First-principles data

r2SCAN+D3(BJ) predicts that MgSnO2 [Pm, no. 6] has an atomic volume of 17.0 A^3/atom.
PET-OMAD-S (machine-learned potential) gives TiNiGe [Pnma] (-1.2% biaxial strain in the (010) plane) an atomic volume of 13.3 A^3/atom.
SevenNet-l3i5 (machine-learned potential) predicts that BaSrHf2O6 [Amm2, no. 38] has an atomic volume of 14.5 A^3/atom.
MACE-MPA-0 (machine-learned potential) predicts that HfSn3Te8 [R-3m] has an atomic volume of 34.8 A^3/atom.
PBE gives Mn3Fe3GaSi [R3m, no. 160] (+1% [0001] uniaxial strain) (remark: doubtful) an atomic volume of 11.7 A^3/atom.
PBE gives LaFeS3 [R3m, no. 160] (under 4.5 GPa pressure) an atomic volume of 18.3 A^3/atom.
LDA predicts that barium aluminum tantalate [Fm-3m, no. 225] (R-3 starting geometry) has an atomic volume of 12.3 A^3/atom.
r2SCAN gives SnGe3Si12 [R3m] (+0.75% biaxial strain in the (0001) plane) an atomic volume of 21.6 A^3/atom.
MACE-MPA-0 (machine-learned potential) predicts that Sn3SiO8 [Cmmm] (+1% biaxial strain in the (100) plane) has an atomic volume of 11.5 A^3/atom.
SevenNet-0 (machine-learned potential) predicts that CuAu-type NaBi has an atomic volume of 29.2 A^3/atom.
PBEsol predicts that Zn2SSe [P3m1] (-3% biaxial strain in the (0001) plane) has an atomic volume of 20.0 A^3/atom.
PBEsol gives Sc2AlN3 [C2/m] an atomic volume of 10.3 A^3/atom.
PBEsol gives K2Na2OI2 [I4/mmm, no. 139] an atomic volume of 30.1 A^3/atom.
PBE gives TiSnS4 [Imma, no. 74] an atomic volume of 22.5 A^3/atom.
SevenNet-0 (machine-learned potential) predicts that Sr2HfTaO6 [P4/mmm, no. 123] has an atomic volume of 13.8 A^3/atom.
Stillinger-Weber (force field) gives HgZnTe2 [R3m] an atomic volume of 30.9 A^3/atom.
PET-OMAD-S+D3(BJ) (machine-learned potential) gives ordered AlSe0.75S0.25 [P3m1, no. 156] (+1% [11-20] uniaxial strain) an atomic volume of 22.7 A^3/atom.
PET-MAD-S 1.6+D3(BJ) (machine-learned potential) predicts that ZrSSe [P3m1, no. 156] has an atomic volume of 24.1 A^3/atom.
PET-OMAD-S (machine-learned potential) predicts that Pb6S3SeTe2 [C2/m] has an atomic volume of 28.6 A^3/atom.
r2SCAN+rVV10 predicts that cubic niobium nitride has an atomic volume of 11.0 A^3/atom. Experiment gives it a volume of 10.52 Å³/atom (diffraction).
PBEsol gives iron digermanide [Fmmm, no. 69] (biaxial ε∥ = -2%, (001) plane) an atomic volume of 13.4 A^3/atom.
r2SCAN gives MgLa2WO6 [R-3, no. 148] an atomic volume of 12.5 A^3/atom.
PBEsol predicts that pyrite-type palladium diselenide (-1.6% [110] uniaxial strain) has an atomic volume of 19.3 A^3/atom. Experimentally, unstrained PdSe2 (Pbca) has a volume of 21.20 Å³/atom (diffraction).
PBEsol gives SrPbHf2O6 [Amm2, no. 38] an atomic volume of 13.8 A^3/atom.